Computed values

When W₃VN₄ in P6̄m2 is calculated with DFT (LDA), the density of states within about 0.2 eV of the Fermi level is 0.423 states/eV per atom.
When barium monosilicide (BaSi) in Cmcm is calculated with DFT-PBE, the density of states within about 0.2 eV of the Fermi level is 0.347 states/eV per atom.
When niobium monocarbide (NbC) in P6₃/mmc is calculated with DFT (LDA), the density of states within about 0.2 eV of the Fermi level is 0.501 states/eV per atom.
We ran DFT (LDA) on TiZrHfN₃ in I4mm and found that its density of states within about 0.2 eV of the Fermi level is 0.347 states/eV per atom.
When PbGaSnH in P3m1 is calculated with DFT (LDA) (remark: doubtful), the density of states within about 0.2 eV of the Fermi level is 0.173 states/eV per atom.
We ran DFT-PBEsol on AlB2-type zirconium diboride (biaxially strained by -0.8% in the (112̄0) plane) and found that its density of states within about 0.2 eV of the Fermi level is 0.102 states/eV per atom, its Drude plasma energy (mean over directions) is 4.444 eV, its resistivity times mean free path, ρλ (mean over directions) is 23.17 10⁻¹⁶ Ω m², its energy relative to the unstrained cell is 2.513 meV/atom and its mean in-plane stress, positive in tension is -5.100 GPa.
We ran DFT-r2SCAN on Al₃NiPtIr in P4mm and found that its density of states within about 0.2 eV of the Fermi level is 0.294 states/eV per atom, its shear modulus (Hill average) is 79.54 GPa, its Young's modulus (Hill average) is 211.7 GPa, its elastic constant C11 is 294.6 GPa, its elastic constant C12 is 153.5 GPa and its elastic constant C13 is 186.8 GPa.
When B1 zirconium monocarbide is calculated with BLYP, the density of states within about 0.2 eV of the Fermi level is 0.152 states/eV per atom, the mean Fermi velocity is 5.544 10⁵ m/s, the Drude plasma energy (mean over directions) is 3.033 eV and the resistivity times mean free path, ρλ (mean over directions) is 33.86 10⁻¹⁶ Ω m².
When Zn (P63/mmc) is measured, the plasma energy is 10 eV and the plasma energy is 10.01 eV. When hcp zinc is calculated with DFT-PBEsol, the density of states within about 0.2 eV of the Fermi level is 0.180 states/eV per atom, the mean Fermi velocity is 14.65 10⁵ m/s, the Drude plasma energy (mean over directions) is 9.226 eV, the Drude plasma energy (in the basal plane) is 8.536 eV, the Drude plasma energy (along c) is 10.47 eV and the resistivity times mean free path, ρλ (mean over directions) is 9.194 10⁻¹⁶ Ω m².
We ran DFT-PBE on hcp rhenium and found that its density of states within about 0.2 eV of the Fermi level is 0.807 states/eV per atom.
In experiments on Mo (Im-3m), the product of resistivity and mean free path is 6.2 10⁻¹⁶ Ω m² (film, 295 K, by Fuchs' model, Fuchs-Sondheimer fit of resistivity against thickness). In experiments on Mo (Im-3m) at ambient pressure, the plasma energy is 7.46 eV (by Drude fit to optical constants). When Mo in Im-3m (at 10 GPa) is calculated with WC, the density of states within about 0.2 eV of the Fermi level is 0.614 states/eV per atom, the mean Fermi velocity is 8.232 10⁵ m/s, the Drude plasma energy (mean over directions) is 9.230 eV and the resistivity times mean free path, ρλ (mean over directions) is 5.560 10⁻¹⁶ Ω m².
When B32 InNa is calculated with DFT-PBE, the density of states within about 0.2 eV of the Fermi level is 0.237 states/eV per atom and the mean Fermi velocity is 7.493 10⁵ m/s.